DFT results

At the GGA-PBEsol level, InB3P4 [P-4m2] shows a density of states within about 0.2 eV of the Fermi level of 0.101 states/eV per atom, a shear modulus (Hill average) of 82.23 GPa, a Young's modulus (Hill average) of 203.7 GPa, an elastic constant C11 of 233.9 GPa, an elastic constant C12 of 66.93 GPa and an elastic constant C13 of 78.40 GPa. According to GGA-PBE, α-Al (+1% uniaxial strain along [110], other dimensions held) has a density of states within about 0.2 eV of the Fermi level of 0.387 states/eV per atom, a mean Fermi velocity of 14.93 10⁵ m/s, a Drude plasma energy (mean over directions) of 12.45 eV and a resistivity times mean free path, ρλ (mean over directions) of 5.005 10⁻¹⁶ Ω m². As measured, unstrained Al (Fm-3m) has a plasma energy of 12.5 eV (by fitting optical data) and a product of resistivity and mean free path of 7.6 10⁻¹⁶ Ω m² (single crystal, by Fuchs' model, residual resistivity against thickness).